wolframite InTaO4 in P2/c (-3% uniaxial strain along [100]) was studied in vdW-DF2, where its theoretical smallest direct gap equals 3.843 eV.
Within OFR2, PtS in #84 (under biaxial strain of +2% in the (100) plane, other dimensions fixed) (remark: doubtful: the gap is so narrow that the bands may be crossed or inverted) is found to have a theoretical smallest direct gap of 0.180 eV. Experimentally, unstrained PtS (P42/mmc) has an optical gap of 1.4 eV (at an unstated temperature, by diffuse reflectance).
Na3BrI2 in #44 (lattice fixed to that of Ag3BrI2) was studied in HSE06, where its theoretical smallest direct gap equals 5.173 eV and its hole mass (harmonic mean over directions) equals 1.429 m_e.
Within PBEsol, Pb5SrTe6 in #12 (+1.5% biaxial strain parallel to (001)) is found to have a theoretical smallest direct gap of 1.006 eV.